compound & space group & method & average volume per atom [Å³ per atom] & experiment \\
\hline
K2GeF6 & P-3m1 & r2SCAN+rVV10 & 13.5 & volume 14.13 Å³/atom (diffraction) \\
ZrO(ClO2)2 & C2 & r²SCAN & 17.2 & - \\
La4Si3 (lanthanum silicide) & No. 139 & r²SCAN & 33.5 & - \\
LaAuSb2 (lanthanum gold antimonide) & No. 129 & r2SCAN+rVV10 & 26.8 & volume 25.66 Å³/atom (diffraction) \\